Simulation summary

crystal, symmetry, system, functional, remark, result, experiment
BiSbSe2Te, -, "two-dimensional crystal, bilayer, one layer rotated by 180°, Se directly above Se", PBE+D3(BJ), -, lattice constant a 4.140 Å; mean distance to the nearest neighbour 2.899 Å; height between the outermost atoms 18.04 Å; spacing of the two layers' centres 10.78 Å, -
ordered Hf0.5Ti0.5Ge, No. 38, -, optB86b-vdW, -, volume 17.4 Å³ per atom, -
FeCoPd, No. 156, -, r²SCAN, -, net moment 1.70 μB per atom, -
HfSSe, -, "two-dimensional crystal, bilayer, one layer rotated by 180°, S directly above S", PBE0@PBE, -, computed band gap 2.13 eV, -
TiWCo4Al2, P4/mmm, 1 + 1 superlattice, PBE, -, volume 12.7 Å³ per atom, -
wurtzite CdS, -, -, r²SCAN, -, lattice constant a 4.167 Å; lattice constant c 6.773 Å; density 4.710 g/cm³; mean distance to the nearest neighbour 2.547 Å; mean distance from Cd to its 4 nearest neighbours 2.548 Å, "a = 4.14, c = 6.75 Å (wurtzite), density 4.82 g/cm³ (hexagonal, 298 K)"
In6PNAs4, No. 25, "(2,2) superlattice", PBEsol, -, mean distance from P to its 4 nearest neighbours 2.522 Å, -
VS2, -, "two-dimensional crystal, parallel bilayer, S-on-S stacking", PBE+D3(BJ), -, lattice constant a 3.133 Å; mean distance to the nearest neighbour 2.333 Å; height between the outermost atoms 9.182 Å; spacing of the two layers' centres 6.222 Å, -
HfZr2MoC2N2, No. 8, "(1,1) superlattice", optB88-vdW, -, volume 12.5 Å³ per atom, -
Mo2S2TeSe, No. 160, "(2,2) superlattice", PET-OMat-S+D3(BJ) (machine-learned potential), -, shear modulus (Hill average) 36.19 GPa; Young's modulus (Hill average) 89.96 GPa; elastic constant C11 180.2 GPa; elastic constant C12 55.85 GPa; elastic constant C13 21.36 GPa; elastic constant C33 58.44 GPa, -
CdZnSeS, P-4m2, 2 + 2 superlattice, r²SCAN, -, mean electron mass 0.13 electron masses, -
MgZnSi2O6, Cm, 1 + 1 superlattice, revPBE, -, mean electron mass 0.33 electron masses, -
Pb4GeCSn2, No. 156, "(1,1) superlattice", PBE, -, computed band gap 0.00 eV, -
MoTeSe, No. 160, -, PBE+D3(BJ), -, density 7.697 g/cm³; mean distance to the nearest neighbour 2.596 Å; lattice constant a 3.393 Å; lattice constant c 19.63 Å; mean distance from Te to its 3 nearest neighbours 2.713 Å, -
Ge4S2TeSe, Pm, 3 + 3 superlattice, rVV10, -, volume 25.0 Å³ per atom, -
ZrNbCN, P4/mmm, 1 + 1 superlattice, PBE, -, volume 11.8 Å³ per atom, -
GeGaSbTe4, -, "sheet, two layers, turned 180°, Te over Sb", rVV10, -, lattice constant a 4.162 Å; mean distance to the nearest neighbour 2.911 Å; height between the outermost atoms 25.14 Å; spacing of the two layers' centres 14.02 Å, -
MnNi3Al2Zn2, No. 123, "(4,4) superlattice", MACE-MPA-0 (machine-learned potential), -, bulk modulus 128 GPa, -
HfNbVTiSi8, No. 8, "(1,1) superlattice", SevenNet-l3i5 (machine-learned potential), -, energy of formation -0.51 eV per atom, -
In2AlAs3, P3m1, -, PBEsol, doubtful, density 5.072 g/cm³, -
fcc Pd, -, -, PBEsol, -, volume 14.5 Å³ per atom, volume 14.71 Å³/atom (diffraction)
cubic SrTiO3, Pm-3m, -, GW (G0W0@PBEsol), -, computed band gap 3.37 eV, band gap 3.3 eV (perovskite)
Cd2Pb2SSeTe2, P1, 2 + 2 superlattice, MACE-MPA-0 (machine-learned potential), -, bulk modulus 26 GPa, -
ScN, No. 225, -, r²SCAN, -, volume 11.5 Å³ per atom, volume 11.39 Å³/atom (diffraction)